Computed values

Compound & Symmetry & System & Functional & Remark & Result & measured \\
\hline
SrCaGe & P4/nmm & - & MACE-MPA-0 (machine-learned potential) & - & atomic volume 31.8 Å^3/atom & SrCaGe (Pnma): volume = 30.77 Å³/atom (diffraction) \\
KCsS & P4/nmm & neutral K vacancy defect (Vac_K), simulation box of 24 atoms & DFT-r2SCAN & - & mean outward relaxation of the nearest neighbours around the defect 0.169 angstrom; maximum change in position of a host atom 0.194 angstrom & - \\
AgCdAlTe3 & Cm & Ga substituting for Cd, 1 in 6 & DD-r²SCANH & - & calculated width of the largest electronic gap close to E_F 0.519 eV; total spin moment m_s of the cell 1 μ_B; largest local magnetic moment (spin contribution) 0.196 μ_B & - \\
GaAu2Zr & Fm-3m & - & DFT-r2SCAN & - & atomic volume 18.1 Å^3/atom & - \\
monoclinic ScOF & P21/c & (010) surface, 7.7 Å film & HSE03 & - & calculated min. direct gap 3.325 eV & - \\
Ir2Al3 & P-3m1 & neutral Al-on-Ir antisite, 45-atom cell, Al-rich & DFT-r2SCAN & - & E_form -1.43 eV & - \\
ordered Zn0.5Hg0.5S0.5Se0.5 & Cm & Au replacing Zn (Au_Zn), 12.5% Au-doped, at a (10-10) biaxial strain of -3% (ordered structure's axes) & DFT-PBEsol & - & lattice parameter along the a axis 7.318 angstrom; unit-cell edge length b 3.939 angstrom; lattice parameter c 6.485 angstrom; average distance from the impurity site to the 4 nearest atoms 2.513 angstrom; volumetric strain based on volume per atom 0.667 % & - \\
Hg6Zn3Cd3Se4Te8 & C2 & - & Stillinger-Weber (force field) & - & Hill shear modulus 18.85 GPa; E_Hill 50.09 GPa; largest normal-mode wavenumber at the simulation cell's Brillouin-zone center 293.9 cm-1; mixing energy relative to Hg3Zn3Se2Te4 and Hg3Cd3Se2Te4 in the Pmm2 structure 1.563 meV/atom; Poisson's ratio (Hill) 0.329; polycrystalline longitudinal sound velocity 3.242 km s⁻¹ & - \\
Zn5MgS3Se3 & Cm & neutral Se vacancy defect (Vac_Se) (site 1 of 3), simulation box of 36 atoms & DFT-PBEsol & - & calculated width of the largest electronic gap close to E_F 1.916 eV; calculated highest occupied to lowest unoccupied eigenvalue gap 1.916 eV & - \\
RhSrAs(001) surface & P213 & 13.0 Å thick film & mBEEF & doubtful: it includes the strain energy of another functional's geometry & surface energy σ 1.05 J/m² & - \\
Ta4HfC5(001) surface & I4/m & 6.7 Å thick film & DFT-HSE06 & doubtful & density of states within about 0.2 eV of the Fermi energy 0.212 states/eV per atom & - \\
SrMn2C2 & I4/mmm & - & optPBE-vdW & - & calculated band gap E_g 0.00 eV & - \\